| Crystal | Space group | Case | Functional | Remark | Result | measured |
|---|---|---|---|---|---|---|
| Hf2S | P6_3/mmc, hexagonal | ε_[11-20] = -1.2%, uniaxial | LDA | - | energy relative to the unstrained cell 1.645 meV/atom; uniaxial stress, positive in tension -2.062 GPa | - |
| SrCuGe | P-6m2, hexagonal | - | mBEEF | - | formation energy -0.4 eV per atom | - |
| NbMo2C | Cmcm, orthorhombic | - | r2SCAN | - | density of states within about 0.2 eV of the Fermi level 0.570 states/eV per atom | - |
| Cs2RbMg3H9 | R-3m | -3% uniaxial strain along [11-20] | LC-ωPBE | - | volume 16 Å³ per atom | - |
| ScInAl2N4 | C2/m, monoclinic | at p = 6 GPa | r2SCAN | - | volume 10 Å³ per atom | - |
| FeSnF6 | R-3 | - | r2SCAN | doubtful: two programs disagree under PBEsol | lattice constant a 5.201 Å | a = 5.27 Å (powder) |
| monoclinic HfO2 | P21/c | +2% biaxial strain in the (010) plane | PBEsol | - | energy relative to the unstrained cell 7.696 meV/atom; mean in-plane stress, positive in tension 5.925 GPa | - |
| TaWMoP3 | R3, rhombohedral | - | r2SCAN+D3(BJ)-ATM | - | density of states within about 0.2 eV of the Fermi level 0.471 states/eV per atom | - |